PdNi14Fe (#38); r2SCAN; magnetization 0.91 T; P(EF) -73 %
Mn7LaO12 (#12); r²SCAN+U; magnetization 1.55 T; P(EF) 100 %; vs experimental value: net moment = 0.2 μB/atom (a remanent moment, at a low temperature, by magnetisation measurements, on a polycrystal)
SnLa4Si (#11); r2SCAN; magnetization 0.010 T
CuCeOS (#129); r2SCAN; magnetization 0.18 T